Simulation summary

| Crystal | Symmetry | Case | Functional | Remark | Result | experimental value |
|---|---|---|---|---|---|---|
| TlYTe2 | R-3m, rhombohedral | - | r²SCAN+rVV10 | - | volume 34.1 Å³/atom | - |
| MgMnTi(PO4)3 | Cc, monoclinic | - | r²SCAN+U | - | shear modulus 47 GPa; Young's modulus 127 GPa | - |
| Cs15RbTa8I48 | F-43m | - | r²SCAN+rVV10 | - | largest atomic moment 0.69 μB; magnetisation 0.03 T; lead of parallel spins over the best other order 3 meV per magnetic atom | - |
| BaErAgS3 | C2/m | - | DFT (r2SCAN) | - | electronic permittivity by r2SCAN 6.01 | - |
| CuBC4N4 (copper(I) tetracyanoborate) | P-43m, cubic | (221)-oriented surface | r²SCAN+rVV10 | perhaps lowered by a distortion | surface energy 0.44 J/m2 | - |
| Y2ScN3 | Immm, orthorhombic | - | DFT (r2SCAN) | - | energy of formation -1.97 eV/atom | - |
| rhombohedral erbium oxyfluoride | - | - | DFT (r2SCAN) | - | bulk modulus 157 GPa | - |
| Y2ScPt | Pnma, orthorhombic | - | DFT (r2SCAN) | - | shear modulus 22 GPa; Young's modulus 59 GPa | - |
| Ti4GaSi7 | I-4m2, tetragonal | - | DFT (r2SCAN) | - | net moment 0.00 μB/atom | - |
| Ga2SiTe | I-42d, tetragonal | Zn interstitial (Zn_i) | r²SCAN+rVV10 | with one Ga atom pushed out of its site, with the framework broken | binding energy of one added Zn atom -1.67 eV | - |
| Ag(NO3)2 (argentic nitrate) | C2/c, monoclinic | - | r²SCAN+D4 | - | shear modulus 7 GPa; Young's modulus 20 GPa | - |
| HfRu3B | Pm-3m | - | DFT (r2SCAN) | - | density 11.97 g/cm³; energy above competing phases 22 meV/atom; cohesive energy 6.81 eV/atom; states at Fermi level 0.40 per eV per atom | - |
| ScRh3Si2 | P6/mmm | - | DFT (r2SCAN) | - | energy of formation -0.94 eV/atom | - |
| Fe3Al3Ge2 | P-1, triclinic | - | DFT (r2SCAN) | - | largest atomic moment 1.94 μB; magnetisation 0.00 T; size of the spin polarisation at Fermi level 0.00 % | - |
| GaSiTe | R-3m, rhombohedral | - | DFT (r2SCAN) | - | density 4.53 g/cm³; energy above competing phases 28 meV/atom; cohesive energy 3.53 eV/atom | - |
| Zn3TeSe2(101) | Cc, monoclinic | - | r²SCAN+rVV10 | - | surface energy 0.50 J/m2 | - |
| Cu8Ge | Cmcm, orthorhombic | - | r²SCAN+rVV10 | - | energy of formation 0.00 eV/atom | - |
| B2 ScRh | - | - | r²SCAN+rVV10 | - | energy of formation -1.06 eV/atom | formation enthalpy -189 kJ/mol |
| CsMo3Cl7 | P-31c | (2-1-12) surface | r²SCAN+U+rVV10 | - | surface energy 0.23 J/m2 | - |
| Ta5Te2 | I4/mmm, tetragonal | - | r²SCAN+rVV10 | - | barrier to sliding 3.41 meV/Å²; barrier to sliding, at the harder gap if there are two 3.41 meV/Å² | - |
| ordered Ag2Te0.5Se2.5 | P-1, triclinic | - | r²SCAN+rVV10 | - | volume 23.5 Å³/atom | - |
| CuHgInTe3 | Cm | - | r²SCAN+rVV10 | - | density 6.70 g/cm³; energy above competing phases 4 meV/atom; cohesive energy 2.76 eV/atom | - |
| A15 Nb3Ir(110) | - | - | r²SCAN+rVV10 | - | surface energy 3.24 J/m2 | - |
| CaWO4 (calcium tungsten oxide) | I41/a, tetragonal | - | DFT (r2SCAN) | - | density 6.13 g/cm³; energy above competing phases -135 meV/atom; cohesive energy 6.44 eV/atom | density 6.06 g/cm³ (phosphor) |
| LiGd4Pd2Sb | I4/mcm, tetragonal | - | DFT (r2SCAN) | - | shear modulus 24 GPa; Young's modulus 63 GPa | - |
| Sc3Bi2Te | I4/mmm, tetragonal | - | DFT (r2SCAN) | - | volume 26.6 Å³/atom | - |
| YPdZn(210) | Pnma, orthorhombic | - | r²SCAN+rVV10 | - | work function 3.75 eV | - |
| Fe5Sn | P-3m1, trigonal | - | DFT (r2SCAN) | - | anisotropy field in r2SCAN 1.6 T; magnetic hardness κ in r2SCAN 0.64; bound on the energy product in r2SCAN 749 kJ/m³; magnetisation μ0M in r2SCAN 1.94 T | - |
| TmAgTe2 | P-421m, tetragonal | - | DFT (r2SCAN) | - | density 7.63 g/cm³; energy above competing phases 5 meV/atom | density 7.78 g/cm³ (tetragonal, AgGdTe2 type, X-ray) |
| CsErW2O8 | C2/c, monoclinic | - | DD-r²SCANH | 4f levels left out | excess of the least direct gap over the band gap by DD-r2SCANH 0.00 eV | - |
| RhSbTe | P213, cubic | - | r²SCAN+rVV10 | - | volume 22.1 Å³/atom | - |
| Y15MoO18(O2)7(001) | Cm, monoclinic | - | DFT (r2SCAN) | may be polar | surface energy 0.75 J/m2 | - |